DFT-PBEsol run on Ta3Hf2V3C8 (P2/m) (remark: without LO-TO splitting) finished: top optical phonon = 731 cm-1
PET-OMat-S (machine-learned potential) run on ReLi4Cs2O6 (P-3m1) (remark: without LO-TO splitting) finished: top optical phonon = 722 cm-1
GFN1-xTB (tight binding) run on NiSi2 (Fm-3m), (001) plane strained biaxially by +1.5%, remaining dimensions unchanged (remark: without LO-TO splitting) finished: top optical phonon = 175 cm-1
PET-MAD-S 1.6+D3(BJ) (machine-learned potential) run on C6H4S4 (P2_1/c), at 4.5 gigapascals (remark: without LO-TO splitting) finished: top optical phonon = 3268 cm-1
SevenNet-0+D3(BJ) (machine-learned potential) run on TlHg2LiSe4 (I-42m) (remark: without LO-TO splitting) finished: top optical phonon = 334 cm-1
r²SCAN+D3(BJ) run on C10H8Br2Fe (P2_1), at 2 gigapascals (remark: without LO-TO splitting) finished: top optical phonon = 3272 cm-1; vs experimental value: C10H8Br2Fe (P21) at ambient pressure: highest zone-centre phonon 3110 cm⁻¹ (powder, 295 K, FTIR in KBr pellet)
DFT-PBEsol run on ZnLiCsTe2 (I-4m2) (remark: without LO-TO splitting) finished: top optical phonon = 331 cm-1
MACE-MPA-0 (machine-learned potential) run on Nb2W2CN (P3m1) (remark: without LO-TO splitting) finished: top optical phonon = 586 cm-1
PET-MAD-S 1.6 (machine-learned potential) run on In3HfRh8 (P3m1) (remark: without LO-TO splitting) finished: top optical phonon = 307 cm-1
SevenNet-0 (machine-learned potential) run on VHfO4 (P4/nmm) (remark: without LO-TO splitting) finished: top optical phonon = 689 cm-1
r²SCAN+D3(BJ) run on C12H4I4O2S4 (P-1) (remark: without LO-TO splitting) finished: top optical phonon = 3225 cm-1
PET-OMat-S (machine-learned potential) run on InZn8 (I4/mmm) (remark: without LO-TO splitting) finished: top optical phonon = 149 cm-1